BaGe2 (Fddd) by DFT (PBEsol) → volume 27.3 Å³ per atom [expt.: BaGe2 (I41/amd): volume 27.93 Å³/atom (diffraction)]
Li₃Bi (lithium bismuthide) (P6₃/mmc), Va_Bi[0], supercell size: 24 atoms by PBE+D3 (remark: doubtful: the moment doesn't fit the electron count, so bands are partly filled on this k-mesh) → net spin moment of the cell 0.779 μB, largest spin moment on one atom 0.011 μB
InGaPAs (R3m), (112̄0) surface plane, thickness t = 4.1 Å by PET-MAD-S 1.6 (machine-learned potential) → surface energy 0.49 J/m²
Fe2STe (P21/m) by PBE+D3(BJ) (remark: doubtful) → net magnetic moment 0.25 μB per atom
Ga₃Al₂P₄As (R3m), (112̄0) surface plane, thickness t = 7.9 Å by BLYP → ionization potential 5.03 eV
InGaO₃ (P6₃/mmc), Ge_Ga, 1 of 6 replaced by DFT (PBE) → lattice constant a 3.385 Å, lattice constant c 12.20 Å, mean distance from the doped site to its 5 nearest neighbours 1.900 Å, change in volume per atom 1.117 %
vacancy-ordered double perovskite cesium hexaiodoplatinate by AM05 → calculated widest gap near the Fermi level 0.400 eV, calculated gap between filled and empty levels 0.400 eV [expt.: optical gap 1.3 eV (powder, UV-vis-NIR with integrating sphere)]
GaAl₃P₂Sb₂ (R3m), (112̄0) surface plane, thickness t = 8.3 Å by DFT (PBE) → surface energy 0.49 J/m²
Hf₃S₂Se₂Te₂ (C2/m), freestanding sheet, 2 ML by r²SCAN+D3(BJ) → mean distance to the nearest neighbour 2.629 Å, height between the outermost atoms 10.26 Å, mean spacing of the layers 6.489 Å
ordered Rb₀.₅K₀.₅Cl (R3̄m), (112̄0) surface plane, thickness t = 11.3 Å by rSCAN (remark: doubtful: it includes the strain energy of another functional's geometry) → surface energy 0.27 J/m²
KLaTi₂O₆ (P4/mmm), Ba_K, 1 of 4 replaced by DFT (PBEsol) (remark: doubtful: it includes the strain energy of another functional's geometry) → substitution energy -2.00 eV
LiCuIn₂F₈ (C2/m) by DFT (PBEsol) → calculated band gap 0.00 eV
Li₄BaN₂ (I4₁/amd), (110) surface plane, thickness t = 5.4 Å by DFT (PBEsol) → mean distance to the nearest neighbour 1.996 Å, distance between the film's outermost nuclei 5.415 Å, shortest distance between two atoms 1.814 Å
Sc₂SeTe₂ (P6̄m2) by DFT (PBE) → formation energy -1.20 eV per atom
ordered W₀.₅Mo₀.₅ (Cmmm) by DFT (PBE) → lattice constant a 3.173 Å, lattice constant b 4.490 Å, lattice constant c 4.482 Å, density 14.55 g/cm³, mean distance to the nearest neighbour 2.746 Å, shortest distance between two atoms 2.746 Å
ordered Mg₀.₇₅Cd₀.₂₅F₂ (Pmmm), Va_F[0] (site 2 of 4), supercell size: 36 atoms by DFT (PBE) (remark: doubtful: a missing or small moment may come from starting with too little spin, or none) → net spin moment of the cell 0.000 μB, largest spin moment on one atom 0.000 μB
BN (boron nitride) (P6̄m2) by non-SCC DFTB+LJ (tight binding) (remark: doubtful) → hole mass (harmonic mean over directions) 0.966 m_e
SnSi₂ (I4̄m2), (100) surface plane, H-passivated thin film, t = 6.1 Å by r2SCAN meta-GGA → surface energy relative to the bulk and H2 molecules 0.212 J/m²
LuY₂Ni₃Sb₃ (P3m1), (112̄0) surface plane, thickness t = 9.0 Å by PET-OMat-S+D3(BJ) (machine-learned potential) → surface energy 1.66 J/m²
HfTaSSe₃ (Cm) by PBE+D3(BJ) → volume 21.8 Å³ per atom
ilmenite-type zinc metagermanate (R3̄), Geᵢ[0], 40-site supercell, all Δμ = 0 relative to the elemental phases by PBE+D3 (remark: doubtful: it includes the strain energy of another functional's geometry) → formation energy 5.22 eV
β-tin Si (I41/amd), (001) surface, 10.5 Å film by revPBE (remark: doubtful: it includes the strain energy of another functional's geometry) → surface energy 0.72 J/m² [expt.: Si (Fd-3m): surface energy 1.24 J/m² (single crystal, solid-vapour)]
ordered Sn₀.₁₂₅Si₀.₈₇₅C (P3m1) by DFT (PBE) → calculated widest gap near the Fermi level 0.912 eV, calculated gap between filled and empty levels 0.912 eV
ScIn₂AlO₆ (P6̄m2), F_O (next to 3 Al), 1 of 18 replaced by r2SCAN meta-GGA → calculated widest gap near the Fermi level 2.702 eV, calculated gap between filled and empty levels 0.000 eV
Fe₂CoPd (P4/mmm), (110) surface plane, thickness t = 7.8 Å by EAM (force field) → surface energy 1.74 J/m²
AlB₂ (aluminum diboride) (P6/mmm), Cd_Al, 1 of 8 replaced by SevenNet-0 (machine-learned potential) → substitution energy 2.45 eV
beta-vanadium(V) oxide (P2₁/m), freestanding sheet, 1L by optB88-vdW → ionization potential 9.12 eV
stannite-type copper cadmium tin selenide by B3LYP → calculated gap between filled and empty levels 0.829 eV
GaBPAs (R3m), Ge_As, 1 of 7 replaced by DFT (PBEsol) → density of states within about 0.4 eV of the Fermi level 0.136 states/eV per atom
Ga2PAs (P3m1) by GLLB-SC → calculated smallest direct gap 1.593 eV [expt.: GaP0.5As0.5 (alloy, F-43m): smallest direct gap 2.04 eV (polycrystal, 1e+17 carriers per cm³, 300 K, electroreflectance)]
ordered InAs₀.₇₅P₀.₂₅ (P4̄3m), Se_P, 1 of 4 replaced by DFT-LDA (remark: doubtful: it includes the strain energy of another functional's geometry) → substitution energy -0.36 eV
Rb4PbCl6 (R-3c) by PW91 → calculated band gap 4.36 eV